First-principles data

We ran HSE06@PBE on the (0 1 0) facet of orthorhombic silica (SiO<sub>2</sub>) (Pna2<sub>1</sub>) (10.6 Å thick) and found that its calculated lowest direct band-gap energy E<sub>dir</sub> is 5.688 eV. Experimentally, bulk SiO2 (P42/mnm) has an optical gap of 8.75 eV (single crystal, 290 K, optical absorption threshold).
We ran HSE06@PBE on the (110) surface of AlSb (F-43m) (17.4 Å film) and found that its calculated VBM–CBM gap is 1.2 eV. In the lab, bulk AlSb (sphalerite, F-43m) shows a band gap of 1.58 eV (300 K, indirect).
We ran PBE on a (110) film of YCu (about 7 Å thick) and found that its work function φ is 3.2 eV.
When hexagonal tantalum ditelluride (TaTe<sub>2</sub>) (P6<sub>3</sub>/mmc) is calculated with PBE+D3(BJ), the cell parameter a is 3.638 Å, the length of lattice vector c is 13.12 Å, the density is 9.630 g/cm3, the average nearest-neighbor distance ⟨d<sub>NN</sub>⟩ is 2.782 Å and the average interlayer spacing is 6.561 Å. In experiments on TaTe2 (monoclinic, C2/m), the density is 9.4 g/cm³ (298 K).
When the (0 0 1) facet of B20 cobalt monosilicide (P2<sub>1</sub>3) (4.4 Å thick) is calculated with PBE, the surface energy γ is 1.9 J m-2.
We ran PBE on orthorhombic GaB<sub>2</sub>P<sub>3</sub> (Cmc2<sub>1</sub>) and found that its isotropic shear modulus μ (Hill approximation) is 99.63 GPa, its Hill-averaged Young's modulus is 234.9 GPa, its VRH Poisson's ratio is 0.179 and its empirically predicted hardness H<sub>V</sub> is 15.04 GPa.
We ran PBE on a slab model of the (100) surface of AgIn intermetallic (t<sub>film</sub> ≈ 12 Å, surface ∥ parent {101}_tet, Au replacing the outermost In) and found that its average nearest-neighbor distance ⟨d<sub>NN</sub>⟩ is 2.838 Å, its thickness between the outermost atoms is 9.147 Å and its first-neighbor distance from a substitutional site to the film's host atoms is 2.783 Å.
When the (0 1 0) facet of monoclinic gallium aluminum phosphide Ga<sub>5</sub>AlP<sub>6</sub> (Cm) (11.5 Å thick) is calculated with HSE06@PBE, the ionisation energy is 5.8 eV.
When the (11-20) facet of trigonal copper zinc oxide CuZnO<sub>2</sub> (P3m1) (6.4 Å thick) is calculated with PBE+U (remark: doubtful: it includes the strain energy of another functional's geometry), the surface energy γ is 0.9 J m-2.
We ran PBEsol on the (11-20) surface of CrMo3C2N2 (P-3m1) (7.1 Å film) (remark: doubtful) and found that its surface energy γ is 3.3 J m-2.
We ran PBE on orthorhombic Sn<sub>2</sub>Si<sub>2</sub>GeC<sub>3</sub> (Fmm2) and found that its mean bond length at the C site for 4-fold coordination is 2.108 Å.
When a sheet of TaNb3S8 is calculated with LDA (remark: doubtful: it includes the strain energy of another functional's geometry), the mixing energy relative to isostructural TaS<sub>2</sub> and NbS<sub>2</sub> sheets is -1.247 meV per atom.